Simulation summary

rhombohedral BiFeTiNaO$_6$ (R3, No. 146) | revTPSS (remark: doubtful: it includes the strain energy of another functional's geometry) | formation energy: -1.81 eV per atom
CaAu2Ag2 (I4/mmm) | PET-OMat-S (machine-learned potential) | lowest optical phonon at the zone centre (negative if imaginary): 58.94 cm⁻¹
trigonal ReNbS$_3$Se (P3m1, No. 156) | r²SCAN+D3(BJ) | formation energy: -0.82 eV per atom
trigonal Al$_2$In$_4$PAs$_5$ (P3m1, No. 156) | revTPSS | hole mass (harmonic mean over directions): 0.116 m_e
cubic Ba$_3$AsCl$_3$ (Pm$\bar{3}$m, No. 221) | PET-OMAD-S (machine-learned potential) | formation energy: -2.04 eV per atom
orthorhombic tantalum monophosphide (Pnma, No. 62) | LDA | volume: 15.4 Å³ per atom
trigonal In$_3$P$_2$As (P$\bar{3}$m1, No. 164), uniaxial strain ε = -0.5% along [0001] | PBEsol | volume: 21.0 Å³ per atom
orthorhombic TaYN$_2$O (Fmm2, No. 42), at the lattice parameters of LaTaN$_2$O | HSE06 | computed band gap: 2.25 eV; vs experiment: unstrained TaYN2O (alloy, Pnma): band gap = 2.1 eV (diffuse reflectance)